crystal; symmetry; case; theory; remark; electron affinity χ [eV]; experiment
Sn3Se5S; -; sheet; PBEsol; doubtful; 5.2; -
rock-salt SnSe; Fm-3m; (001) surface, 12.0 Å film; PBEsol; -; 3.8; SnSe (orthorhombic (GeS-type, Pnma)): electron affinity = 4.03 eV ((100) face, photoemission plus optical absorption)